[SCAN] TlInAsI (Fmmm) (remark: doubtful): density of states within about 0.2 eV of the Fermi level = 0.078 states/eV per atom
[DFT-r2SCAN] TaTi4C5 (tantalum titanium carbide) (No. 166), -1.5% strain applied along the [0001] axis: mean transverse strain = 0.312 %
[PBE+U] tetragonal perovskite barium titanate, -0.75% (100) biaxial strain: calculated band gap = 2.21 eV [observed: unstrained BaTiO3 (P4mm): band gap 3.4 eV (bulk)]
[DFT-PBE] ordered CuIn0.5Al0.5O2 (No. 12), -0.5% strain applied along the [100] axis: calculated smallest direct gap = 1.262 eV
[DFT-PBEsol] 2H-silver (remark: without LO-TO splitting): highest zone-center phonon = 178 cm-1
[HSE06@PBE] ordered In0.5Ga0.5N (No. 156), +2.4% (0001) biaxial strain: calculated band gap = 1.23 eV [observed: In0.5Ga0.5N (alloy, wurtzite, P63mc): band gap 1.75 eV (film, 295 K, optical absorption)]
[HSE06@PBE] open-framework Si (Si24) (Cmcm), at 8 GPa (remark: doubtful: the step to a band edge, which was taken from another method's bands, may not hold here): calculated band gap = 0.93 eV [observed: Si (Cmcm) at ambient pressure: band gap 1.29 eV (powder, optical absorption edge)]
[MACE-MPA-0 (machine-learned potential)] intermetallic Fe2CoPd (No. 38) (remark: without LO-TO splitting): highest zone-center phonon = 212 cm-1
[r2SCAN+rVV10] germanium: shear modulus (Hill average) = 54.87 GPa, Young's modulus (Hill average) = 132.5 GPa, elastic constant C11 = 129.1 GPa, elastic constant C12 = 48.52 GPa, elastic constant C44 = 67.45 GPa [observed: shear modulus 55.7 GPa (isotropic average), Young's modulus 131.6 GPa (isotropic aggregate from single-crystal elastic constants), C11 129.2 GPa (single crystal, 273 K, high purity), C12 48.2 GPa (single crystal), C44 67.7 GPa (diamond, single crystal, 300 K)]
[PBEsol+D3] ordered Cd0.5Zn0.5Te (No. 156), +0.75% (0001) biaxial strain: hole mass (harmonic mean over directions) = 0.222 m_e, energy relative to the unstrained cell = 0.944 meV/atom, mean in-plane stress, positive in tension = 0.673 GPa
[DFT-r2SCAN] gallium(II) sulfide, freestanding sheet, constrained to the GaSe lattice: mean distance to the nearest neighbour = 2.389 Å, height between the outermost atoms = 4.423 Å, mean distance from the S site to its 3 nearest neighbours = 2.389 Å
[DFT-PBE] EuSnN2 (P3m1), +1.6% biaxial strain in the (0001) plane: mean Fermi velocity = 0.885 10⁵ m/s, largest spin moment on one atom = 6.318 μB, energy relative to the unstrained cell = 2.704 meV/atom, mean in-plane stress, positive in tension = 1.587 GPa
[DFT-PBEsol] Mn3InC (manganese indium carbide) (No. 221): spin polarisation near the Fermi level = -34.20 %, largest spin moment on one atom = 1.327 μB
[DFT-PBE] Ga2NSb (No. 115): density = 5.823 g/cm³, mean distance to the nearest neighbour = 2.226 Å, lattice constant a = 3.679 Å, lattice constant c = 5.799 Å, mean distance from the N site to its 4 nearest neighbours = 2.080 Å
[HSE06@PBE] cubic lithium sulfide: calculated band gap = 4.32 eV
[DFT-PBE] Cs2AuInI6 (P4/mmm): lattice constant a = 5.982 Å, lattice constant c = 12.10 Å, density = 5.135 g/cm³, mean distance to the nearest neighbour = 3.200 Å